Simulation summary

Task: estimate the r2SCAN result for LiZrIrPb (F-43m).
Answer: orientation-averaged phonon thermal conductivity at room temperature 6.546 W/(m K) and lattice thermal conductivity (κ_xx + κ_yy + κ_zz)/3 at room temperature with one isotope per element 6.609 W/(m K)

Task: estimate the PBEsol result for double perovskite Ba2MgTeO6 (remark: doubtful).
Answer: orientation-averaged phonon thermal conductivity at room temperature 6.805 W/(m K) and lattice thermal conductivity (κ_xx + κ_yy + κ_zz)/3 at room temperature with one isotope per element 6.865 W/(m K)

Task: estimate the r2SCAN result for rock salt MgSe (Fm-3m).
Answer: orientation-averaged phonon thermal conductivity at room temperature 11.62 W/(m K) and lattice thermal conductivity (κ_xx + κ_yy + κ_zz)/3 at room temperature with one isotope per element 12.01 W/(m K)

Task: estimate the PET-OMat-S (machine-learned potential) result for GaAlP2 (Pmn21).
Answer: orientation-averaged phonon thermal conductivity at room temperature 38.13 W/(m K) and lattice thermal conductivity (κ_xx + κ_yy + κ_zz)/3 at room temperature with one isotope per element 38.94 W/(m K)

Q: What does PET-OMAD-S (machine-learned potential) give for InAlN2 (P3m1)?
A: The orientation-averaged phonon thermal conductivity at room temperature is 78.36 W/(m K), the lattice thermal conductivity perpendicular to the c axis at room temperature is 87.02 W/(m K), the c-axis κ_lat at room temperature is 61.02 W/(m K) and the lattice thermal conductivity (κ_xx + κ_yy + κ_zz)/3 at room temperature with one isotope per element is 79.26 W/(m K).

Q: What does PET-OMAD-S+D3(BJ) (machine-learned potential) give for Al3PSb2 (I-4m2) (biaxially strained by -0.5% in the (110) plane)?
A: The orientation-averaged phonon thermal conductivity at room temperature is 20.55 W/(m K), the lattice thermal conductivity perpendicular to the c axis at room temperature is 23.16 W/(m K) and the lattice thermal conductivity (κ_xx + κ_yy + κ_zz)/3 at room temperature with one isotope per element is 20.78 W/(m K).

Task: estimate the PET-OMat-S (machine-learned potential) result for Mg3ZnTe4 (P-43m).
Answer: orientation-averaged phonon thermal conductivity at room temperature 10.03 W/(m K) and lattice thermal conductivity (κ_xx + κ_yy + κ_zz)/3 at room temperature with one isotope per element 10.36 W/(m K)

Q: What does PET-OMat-S+D3(BJ) (machine-learned potential) give for wurtzite AlN (P63mc) ([0001], [1-100] shear strain component = +2.25%)?
A: The orientation-averaged phonon thermal conductivity at room temperature is 308.7 W/(m K), the lattice thermal conductivity perpendicular to the c axis at room temperature is 314.6 W/(m K), the c-axis κ_lat at room temperature is 297.0 W/(m K) and the lattice thermal conductivity (κ_xx + κ_yy + κ_zz)/3 at room temperature with one isotope per element is 309.1 W/(m K).
When unstrained AlN (P63mc) is measured, the thermal conductivity is 285 W/(m K) (295 K) and the thermal conductivity is 180 W/(m K) (substrate ceramic).